Calculated properties

Compound  Symmetry  System  Method  Volume [Å³ per atom]  experiment
lanthanum rhodium germanide La2Rh3Ge  R-3m  -4.5% biaxial strain in the (0001) plane  HSEsol  17  -
beta-Si3N4  P63/m  -2% uniaxial strain along [0001]  r2SCAN meta-GGA  10  unstrained Si3N4 (P63/m): volume 10.39 Å³/atom (200 K, diffraction)